At the RPBE level, cubic Na2S (-1.6% biaxial strain in the (001) plane) (remark: without LO-TO splitting) shows a top optical phonon of 199 cm⁻¹.
According to MACE-MPA-0 (machine-learned potential), KLaO6Sn2 (P4/mmm) (+1.6% biaxial strain in the (100) plane) has an energy relative to the unstrained cell of 6.510 meV/atom and a mean in-plane stress, positive in tension of 4.546 GPa.
According to PET-MAD-S 1.6 (machine-learned potential), BrMg2P (P3m1) has a volume of 22.9 Å³ per atom.
According to DFT-HSE06, a sheet of SnP2S6 has an ionization potential of 7.03 eV.
According to DFT-PBE, CdO5Zn4 (R3m) has a theoretical band gap of 0.15 eV.
According to DFT-PBEsol, BaPd5 (P6/mmm) has a density of states within about 0.2 eV of the Fermi level of 0.894 states/eV per atom.
According to DFT-PBEsol, AgBr6Na2Sb (Fm-3m) has a mean electron mass of 0.26 electron masses.
At the DFT-PBEsol level, NdO4P (P6222) shows a volume of 15.2 Å³ per atom. Measurements on NdO4P (P21/c) find a volume of 12.14 Å³/atom (diffraction).
According to DFT-PBE, AlGaIn2O6 (P-6m2) has an energy of formation of -1.94 eV per atom.
According to DFT-PBEsol, marcasite-type As2Ru (Pnnm) has a volume of 16.6 Å³ per atom. Experiment gives it a volume of 16.61 Å³/atom (diffraction).
At the PBE+D3(BJ) level, CdHgS2 (R3m) shows a theoretical smallest direct gap of 0.163 eV.
According to DFT-PBEsol, NiSi4Ti3 (Pm) (+1% biaxial strain in the (001) plane) has a density of states within about 0.2 eV of the Fermi level of 0.490 states/eV per atom, an energy relative to the unstrained cell of 1.051 meV/atom and a mean in-plane stress, positive in tension of 1.139 GPa.
According to r2SCAN+D3(BJ), Ga4SSe3 (P3m1) (-4.5% biaxial strain in the (0001) plane, other dimensions held) has a mean distance to the nearest neighbour of 2.376 Å, a shortest distance from Se to its first shell of neighbours of 2.396 Å and a longest distance from Se to its first shell of neighbours of 2.397 Å.
At the SevenNet-0 (machine-learned potential) level, As2In3Sb (I-4m2) shows an energy of formation of -0.18 eV per atom.
According to DFT (LDA), Ta2Nb2ZrWN6 (P-6) (remark: doubtful: it includes the strain energy of another functional's geometry) has an energy of formation of -1.44 eV per atom.
At the MACE-MPA-0 (machine-learned potential) level, Ni3RuSi4Ti4 (Pm) shows a volume of 13.6 Å³ per atom.
At the DFT-PBE level, TlInAsBr (Fmmm) (-2% biaxial strain in the (100) plane) shows a density of states at the Fermi level of 0.223 states/eV per atom, an energy relative to the unstrained cell of 2.637 meV/atom and a mean in-plane stress, positive in tension of -0.683 GPa.
According to DFT (LDA), AuInSi (I4mm) (remark: doubtful: it includes the strain energy of another functional's geometry) has an energy of formation of 0.18 eV per atom.
At the r2SCAN+D4 level, AlSb (F-43m) shows a volume of 29.3 Å³ per atom. Experiment gives it a volume of 28.86 Å³/atom (diffraction).
According to MACE-MPA-0 (machine-learned potential), AlBa2NbO6 (P4/mmm) has a lowest optical phonon at the zone centre (negative if imaginary) of 61.01 cm⁻¹.
According to MACE-MPA-0+D3(BJ) (machine-learned potential), Cu2InGaO4 (P-3m1) (+2.4% biaxial strain in the (0001) plane) has an energy relative to the unstrained cell of 9.603 meV/atom and a mean in-plane stress, positive in tension of 4.964 GPa.
At the SevenNet-l3i5 (machine-learned potential) level, CsLu2RbSe4 (P-1) (C2/m order) shows a volume of 31.0 Å³ per atom.
According to SevenNet-0 (machine-learned potential), Mn3Pt (P-4m2) (-2.25% biaxial strain in the (001) plane) (remark: doubtful) has a volume of 12.6 Å³ per atom. Experiment gives unstrained Mn3Pt (Pm-3m) a volume of 14.08 Å³/atom (diffraction).
At the CHGNet 0.3.0 (machine-learned potential) level, Al2AsP (P3m1) shows a volume of 22.0 Å³ per atom.
According to DFT-r2SCAN, IrPd (R-3m) (-2.4% biaxial strain in the (0001) plane) has a volume of 14.1 Å³ per atom.
At the SevenNet-0 (machine-learned potential) level, Ge7Pb (P3m1) (+2% uniaxial strain along [0001]) shows an energy relative to the unstrained cell of 0.959 meV/atom and a uniaxial stress, positive in tension of 0.575 GPa.
At the DFT-PBEsol level, Ge3Ru4Si (R3) (-2% biaxial strain in the (0001) plane) shows a volume of 13.4 Å³ per atom.
According to DFT-PBEsol, rock-salt BaTe (Fm-3m) has a shear modulus (Hill average) of 17.83 GPa, a Young's modulus (Hill average) of 45.15 GPa, an elastic constant C11 of 78.33 GPa, an elastic constant C12 of 9.01 GPa and an elastic constant C44 of 11.04 GPa.
At the LAK level, BaO6SrTi2 (P4/mmm) shows a theoretical band gap of 2.33 eV. Experiment gives Ba0.5Sr0.5TiO3 (alloy, Pm-3m) an optical gap of 3.2 eV (film, spin-coated at 8000 rpm on Si, annealed at 850 C, Tauc plot from reflectance).
At the DFT-HSE06 level, MnNaO2 (P-1) shows a largest spin moment on one atom of 3.725 μB. When it is measured, the ordered moment is 2.92 μB (for Mn, neutron powder diffraction).
According to DFT (LDA), a two-dimensional crystal of CrI3 (remark: without LO-TO splitting) has a top optical phonon of 268 cm⁻¹.
At the DFT-PBEsol level, theta-TaN (P-6m2) shows a volume of 10.7 Å³ per atom. Experimentally, it has a volume of 10.78 Å³/atom (diffraction).